PBEsol predicts that a H substitutional on O (H$_\text{O}$) in magnesium aluminum oxide (MgAl$_2$O$_4$) [#141] (1 of 16 replaced) (remark: doubtful: this method may have relaxed the cell to another structure than the given one) has a substitutional energy of 7.9 eV.
PBEsol gives a Ga substitutional on Zn (Ga$_\text{Zn}$) in La$_3$Pt$_4$Zn$_4$ intermetallic [#12] (1 of 12 replaced) a density of states within about 0.4 eV of the Fermi energy of 0.525 states/eV per atom.
HSE06 gives Hf$_3$TiIn intermetallic [#63] a density of states within about 0.2 eV of the Fermi energy of 0.649 states/eV per atom.
HISS+SOC gives the (110) face of tantalum tin oxide Ta$_2$SnO$_6$ [#12] (10.6 Å thick film) an electron affinity χ of 4.1 eV.
PBEsol predicts that a Sn substitutional on As (Sn$_\text{As}$) in Ca$_2$AsI [#156] (Sn doping level: 25%) (remark: doubtful: the moment doesn't fit the electron count, so bands are partly filled on this k-mesh) has a total spin moment m$_s$ of the cell of 0.778 μ_B and a maximum local spin moment of 0.208 μ_B.
PBEsol gives a Cr substitutional on Ta (Cr$_\text{Ta}$) in rhombohedral TaBiBa$_2$O$_6$ (1 of 4 replaced) (remark: doubtful) a computed largest E$_g$ near the Fermi energy of 0.775 eV. Measurements on TaBiBa2O6 (R-3) find a band gap of 3.2 eV (film, 40 nm, optical absorption).
HSE06 gives the (001) face of WRu$_{12}$ intermetallic [#204] (3.6 Å thick film) a density of states within about 0.2 eV of the Fermi energy of 0.653 states/eV per atom.
rVV10 predicts that a nanosheet of hexagonal ditungsten trinitride (1-layer-thick film) has an electron work function of 7.1 eV.
PBEsol+DMFT predicts that CoAlF6 [R-3] has a largest long-lived d-shell local moment in the paramagnetic state of 3.822 μ_B and an instantaneous d-shell moment (maximum over sites) of 3.842 μ_B.
HSE06 gives the (110) face of RuIr$_3$ intermetallic [#123] (3.8 Å thick film) an electron work function of 5.6 eV.
LDA predicts that NbMo$_6$ intermetallic [#166] has a density of states within about 0.2 eV of the Fermi energy of 0.532 states/eV per atom.
EAM (force field) predicts that the (100) face of Ag$_4$Al$_5$ intermetallic [#2] (8.1 Å thick film) has a specific surface energy of 1.1 J m-2.
r2SCAN+D3(BJ) gives Zr$_3$GeS$_2$Se$_6$ [#1] a density of states within about 0.4 eV of the Fermi energy of 0.276 states/eV per atom.
r2SCAN gives Co4Se3S5 [R3] a volume per atom of 15 A^3/atom.
r2SCAN predicts that TiZnGa intermetallic [#194] has a cell parameter a of 4.205 Å and a c-axis lattice parameter of 5.905 Å.
r2SCAN gives the (100) surface of Pt3Au2Cu4 [C2/m] (8.0 Å film) an average nearest-neighbour interatomic distance of 2.597 Å, a film thickness (nucleus to nucleus) of 6.624 Å and a minimum interatomic distance of 2.573 Å.